Calculated properties

HfMoCN in #156, under biaxial strain of -1% in the (0001) plane
functional: PET-OMat-S (machine-learned potential)
atomic volume: 11.0 A^3/atom

SnGe3 in #187
functional: PET-MAD-S 1.6+D3(BJ) (machine-learned potential)
atomic volume: 25.7 A^3/atom

tolbachite (copper(II) chloride)
functional: DFT-LDA
atomic volume: 18.5 A^3/atom
measured: volume 21.92 Å³/atom (diffraction)

CaMgS2 in #166
functional: GGA-PBE
atomic volume: 20.5 A^3/atom

Sn2P in I41/amd, +1.5% biaxial strain in the (001) plane
functional: GGA-PBEsol
atomic volume: 23.2 A^3/atom

Co2BiAsO6 in #63
functional: PBE+U
atomic volume: 13.7 A^3/atom

B2 AuCd in Pm-3m, +1% biaxial strain in the (110) plane
functional: PET-OMAD-S (machine-learned potential)
atomic volume: 18.4 A^3/atom
measured: unstrained AuCd (Pm-3m): volume 18.30 Å³/atom (diffraction)

Cs2AgPCl6 in #123, at p = 6 GPa
functional: PET-OMat-S (machine-learned potential)
atomic volume: 24.3 A^3/atom

Hf2GeSiO8 in #82
functional: r²SCAN
atomic volume: 9.9 A^3/atom

CdGeNAs in #156, at p = 2 GPa
functional: GGA-PBEsol
atomic volume: 18.9 A^3/atom

SnSi11 in #8
functional: GGA-PBE
atomic volume: 23.3 A^3/atom

WC (tungsten carbide) in #186
functional: GGA-PBE
atomic volume: 12.7 A^3/atom
measured: WC (P-6m2): volume 10.38 Å³/atom (300 K, diffraction)

wurtzite magnesium oxide in #186, +0.8% uniaxial strain parallel to [0001]
functional: GGA-PBEsol
atomic volume: 11.9 A^3/atom
measured: unstrained MgO (Fm-3m): volume 9.35 Å³/atom (300 K, diffraction)

MgAl in R-3m
functional: GGA-PBEsol
atomic volume: 19.1 A^3/atom

CuV2S4 in #227, at p = 6 GPa
functional: GGA-PBEsol
atomic volume: 15.3 A^3/atom

WMo3Se3Te5 in #6, under biaxial strain of +3% in the (001) plane
functional: r²SCAN+D3(BJ)
atomic volume: 24.4 A^3/atom